crystal; symmetry; system; theory; remark; result; measured
Se3 Sn1 Tl1; No. 162; -; rVV10; -; "electronic density of states near the Fermi level (within about 0.2 eV) 0.208 states/eV per atom; Hill shear modulus 7.73 GPa; Young's modulus (Voigt–Reuss–Hill average) 21.21 GPa; elastic stiffness coefficient c11 59.13 GPa; elastic stiffness coefficient c12 26.19 GPa; elastic stiffness coefficient c13 14.58 GPa"; -
B1 InN; -; -; hybrid DFT (HSE06); without LO-TO splitting; maximum zone-center phonon frequency (no LO-TO splitting) 280 cm-1; InN (F-43m): highest zone-centre phonon 457 cm⁻¹ (film, Raman scattering)
SrZn2F6; C2/m; -1.2% biaxial strain in the (001) plane; SevenNet-l3i5+D3(BJ) (machine-learned potential); -; cell volume per atom 14.9 A^3/atom; -
La3ScSe4O4; C2; -; MACE-MPA-0 (machine-learned potential); -; cell volume per atom 19.7 A^3/atom; -
SrNiCu2; R3m; -; hybrid DFT (HSE06); -; "elastic stiffness coefficient c13 19.17 GPa; elastic stiffness coefficient c33 93.09 GPa; elastic stiffness coefficient c44 11.33 GPa; Poisson's ratio (Hill) 0.313; longitudinal acoustic velocity (polycrystalline average) 3.966 km s⁻¹; S-wave velocity of the polycrystalline material 2.071 km s⁻¹"; -
moissanite-6H (SiC); -; (0001)-plane biaxial strain: +0.8%; DFT (r2SCAN); -; "lowest Γ-point phonon frequency excluding acoustic modes (imaginary reported as negative) 147.3 cm-1; orientation-averaged phonon thermal conductivity at room temperature 318.4 W/mK; κL (⊥ c, 300 K) 360.2 W/mK; lattice thermal conductivity κL along c at room temperature 234.7 W/mK; Tr(κL)/3 at room temperature with zero isotopic mass variance 356.0 W/mK"; unstrained SiC (6H, P63mc): thermal conductivity 4.9 W/(cm K) (300 K), thermal conductivity 4.9 W/(cm K), or 490 W/(m K) (in the basal plane, 298 K), thermal conductivity 273 W/(m K) (single crystal, along c, 300 K, semi-insulating)
Pd1 Pt3 Sc4 Zn2; No. 8; -; DFT-PBEsol; -; bulk modulus B0 133 GPa; -
BaAuCuZn; R3m; -; r²SCAN+SOC; -; "electronic density of states near the Fermi level (within about 0.2 eV) 0.496 states/eV per atom; average band velocity magnitude at EF 5.830 10⁵ m/s"; -
Hf2 S3 Se3 Sn1; No. 156; -; vdW-DF3-opt2; -; cell volume per atom 23.7 A^3/atom; -
Ca1 In1 Li1 S3; No. 12; -; DFT-PBEsol; -; bulk modulus B0 63 GPa; -
Al1 Ge1 Pt2; No. 26; -; PET-OMAD-S (machine-learned potential); -; "Hill shear modulus 55.25 GPa; Young's modulus (Voigt–Reuss–Hill average) 148.4 GPa; maximum zone-centre vibrational frequency of the computational cell 338.2 cm-1; Poisson's ratio (Hill) 0.343; longitudinal acoustic velocity (polycrystalline average) 4.232 km s⁻¹; S-wave velocity of the polycrystalline material 2.069 km s⁻¹"; -
In2 Ir1 Mg4 Pd1; No. 187; -; MACE-MPA-0 (machine-learned potential); -; bulk modulus B0 72 GPa; -
Br3 Cl1 Cs1 In1 Rb2; No. 6; (001) in-plane biaxial strain of +1.6%, no out-of-plane cell relaxation; sX-LDA; -; calculated energy band gap 3.62 eV; -
Ag3 Br2 K1 Li1 N1; No. 160; -; r²SCAN+SOC; doubtful: it includes the strain energy of another functional's geometry; E_form -0.37 eV per atom; -
Dy1 N3 Zr2; No. 164; -; DFT-PBEsol; -; E_form -1.93 eV per atom; -
Cu3 Rb1 Se1 Te1; No. 156; -; hybrid DFT (HSE06); without LO-TO splitting; maximum zone-center phonon frequency (no LO-TO splitting) 305 cm-1; -
Sn; No. 63; -; PET-OMAD-S (machine-learned potential); without LO-TO splitting; maximum zone-center phonon frequency (no LO-TO splitting) 193 cm-1; Sn (beta-Sn, body-centred tetragonal, I41/amd): highest zone-centre phonon 125.1 cm⁻¹ (300 K, Raman scattering)
Ag2 At6 Hg1 Li3; No. 157; lattice parameters set to Li3Ag2AuAt6 values; rev-vdW-DF2; -; calculated energy band gap 0.00 eV; -
Cs1 P1 Rb2; No. 225; -; PET-OMat-S (machine-learned potential); -; "longitudinal acoustic velocity (polycrystalline average) 2.336 km s⁻¹; S-wave velocity of the polycrystalline material 1.171 km s⁻¹; Debye temperature (elastic) 115.1 K"; -
Ga1 N2 Sn1 Ti4; No. 187; lattice parameters set to Zr4GaSnN2 values; DFT (r2SCAN); -; electrical resistivity at 300 K 63.4 μΩ cm; -
ordered Cd0.5Hg0.25Mg0.25S; No. 25; -; r²SCAN+D3(BJ)+SOC; -; E_form -0.92 eV per atom; -
open-framework Si (Si24); -; uniaxial strain ∥ [010]: +1.6%, transverse dimensions constant; spline MEAM (force field); -; "strain energy per atom 2.783 meV per atom; uniaxial stress (+ tensile, − compressive) 2.399 GPa"; -
BaSrAg; I4mm; -; DFT-PBEsol; -; "electronic density of states near the Fermi level (within about 0.2 eV) 1.062 states/eV per atom; Hill shear modulus 10.76 GPa; Young's modulus (Voigt–Reuss–Hill average) 27.17 GPa; elastic stiffness coefficient c11 36.81 GPa; elastic stiffness coefficient c12 12.72 GPa; elastic stiffness coefficient c13 10.75 GPa"; -
Ge1 In2 Mg1 O6; No. 148; -; DFT (LDA); doubtful: it includes the strain energy of another functional's geometry; E_form -2.12 eV per atom; -